Simulation summary

crystal & case & functional & remark & highest optical phonon frequency at Γ [cm^-1] & experiment \\
\hline
griceite (lithium fluoride) & ε$_{biax}$ = -2% in the (111) plane & PBEsol & without LO-TO splitting & 343 & unstrained LiF (Fm-3m): highest zone-centre phonon = 305.2 cm⁻¹ \\